Crystal & Space group & System & Theory & Result & measured \\
\hline
Re2O4Cl5 & No. 1 & -0.75% biaxial strain in the (001) plane & r2SCAN+rVV10 & a-axis length 5.492 angstrom; b 5.884 angstrom; c 7.756 angstrom; crystallographic density D_x 4.394 g/cm^3; ⟨d_NN⟩ 1.959 angstrom; minimum first-shell coordination distance d_min of Cl 2.194 angstrom & Re2O4Cl5 (P1): a = 5.78, b = 6.02 Å (crystal structure determination, on the paper's own axes) \\
CuAlCr4S8 & No. 216 & - & GGA-PBE & a-axis length 9.964 angstrom; crystallographic density D_x 3.727 g/cm^3; ⟨d_NN⟩ 2.322 angstrom & a = 9.903 Å (cubic breathing pyrochlore (A-site ordered spinel), 25 K, powder XRD) \\
MgCdZn4O6 & No. 8 & - & GGA-PBE & a-axis length 17.50 angstrom; b 3.338 angstrom; c 5.362 angstrom; crystallographic density D_x 5.240 g/cm^3; ⟨d_NN⟩ 2.010 angstrom; conventional unit cell angle β 90.29 degrees & - \\
Co2Si (dicobalt silicide) & No. 194 & at 10 GPa & GGA-PBE & a-axis length 3.852 angstrom; c 4.827 angstrom; crystallographic density D_x 7.814 g/cm^3; ⟨d_NN⟩ 2.287 angstrom; average distance from the Co site to its first coordination shell 2.463 angstrom & Co2Si (Pnma) at ambient pressure: density 7.28 g/cm³ (273 K) \\
GaAlBN3 & No. 156 & at 9 GPa & r²SCAN & a-axis length 2.929 angstrom; c 7.221 angstrom; crystallographic density D_x 4.630 g/cm^3; ⟨d_NN⟩ 1.714 angstrom; minimum first-shell coordination distance d_min of B 1.502 angstrom; distance from boron to the furthest atom in its first coordination sphere 1.502 angstrom & - \\
InGaAlN3 & P3m1 & - & GGA-PBEsol & a-axis length 3.258 angstrom; c 8.081 angstrom; crystallographic density D_x 5.666 g/cm^3; ⟨d_NN⟩ 1.950 angstrom & - \\
MnCoSb6 & No. 12 & - & GGA-PBEsol & a-axis length 12.80 angstrom; b 9.089 angstrom; c 9.089 angstrom; crystallographic density D_x 7.455 g/cm^3; ⟨d_NN⟩ 2.520 angstrom; conventional unit cell angle β 134.6 degrees & - \\
W2CoNi & No. 47 & - & GGA-PBE & a-axis length 2.665 angstrom; b 3.741 angstrom; c 5.329 angstrom; crystallographic density D_x 15.17 g/cm^3; ⟨d_NN⟩ 2.645 angstrom & - \\
gamma-Zn3P2O8 & - & - & GGA-PBEsol & a-axis length 5.041 angstrom; b 8.446 angstrom; c 8.673 angstrom; crystallographic density D_x 3.999 g/cm^3; ⟨d_NN⟩ 1.640 angstrom; conventional unit cell angle β 119.7 degrees & Zn3P2O8 (monoclinic): density 4 g/cm³ (288 K) \\
W8SiCN6 & Fmm2 & -2% uniaxial strain along [100] & GGA-PBEsol & a-axis length 5.699 angstrom; b 5.847 angstrom; c 20.51 angstrom; crystallographic density D_x 15.50 g/cm^3; ⟨d_NN⟩ 2.188 angstrom; minimum first-shell coordination distance d_min of C 2.254 angstrom & - \\
tetragonal La4310 & - & - & GGA-PBEsol & a-axis length 3.800 angstrom; c 27.44 angstrom; crystallographic density D_x 7.477 g/cm^3; ⟨d_NN⟩ 2.064 angstrom; minimum first-shell coordination distance d_min of O 1.900 angstrom; distance from oxygen to the furthest atom in its first coordination sphere 2.069 angstrom & a = 3.843, c = 27.942 Å (single crystal, 301.15 K, single-crystal X-ray diffraction); La4Ni3O10 (Fmmm): density 7.16 g/cm³ (powder, 298 K, from literature cell parameters, X-ray density) \\
In5AlP6 & P-4m2 & -2.4% uniaxial strain along [001] & GGA-PBE & a-axis length 4.191 angstrom; c 17.23 angstrom; crystallographic density D_x 4.319 g/cm^3; ⟨d_NN⟩ 2.528 angstrom; minimum first-shell coordination distance d_min of In 2.563 angstrom; distance from indium to the furthest atom in its first coordination sphere 2.571 angstrom & - \\
C14 HfAl2 & No. 194 & -1.6% biaxial strain in the (0001) plane & GGA-PBEsol & a-axis length 5.126 angstrom; c 8.714 angstrom; crystallographic density D_x 7.787 g/cm^3; ⟨d_NN⟩ 2.701 angstrom; minimum first-shell coordination distance d_min of Al 2.510 angstrom; distance from aluminum to the furthest atom in its first coordination sphere 2.651 angstrom & unstrained HfAl2 (P63/mmc): a = 5.241, c = 8.674 Å (powder X-ray diffraction), density 7.532 g/cm³ (X-ray) \\
wurtzite indium arsenide & - & -2% biaxial strain in the (0001) plane & GGA-PBEsol & a-axis length 4.210 angstrom; c 7.142 angstrom; crystallographic density D_x 5.748 g/cm^3; ⟨d_NN⟩ 2.605 angstrom; minimum first-shell coordination distance d_min of As 2.605 angstrom; distance from arsenic to the furthest atom in its first coordination sphere 2.633 angstrom & unstrained InAs (wurtzite, P63mc): a = 4.274 Å; unstrained InAs (zincblende, F-43m): density 5.667 g/cm³ \\
BaMgTe2O7 & No. 40 & - & r²SCAN & a-axis length 5.572 angstrom; b 15.26 angstrom; c 7.308 angstrom; crystallographic density D_x 5.654 g/cm^3; ⟨d_NN⟩ 1.989 angstrom & a = 5.558, b = 15.215, c = 7.307 Å (296 K, diffraction, on the paper's own axes) \\
Lu2MoN2O2 & P-6m2 & at 2.5 GPa & GGA-PBE & a-axis length 3.324 angstrom; c 9.596 angstrom; crystallographic density D_x 9.150 g/cm^3; ⟨d_NN⟩ 2.147 angstrom & - \\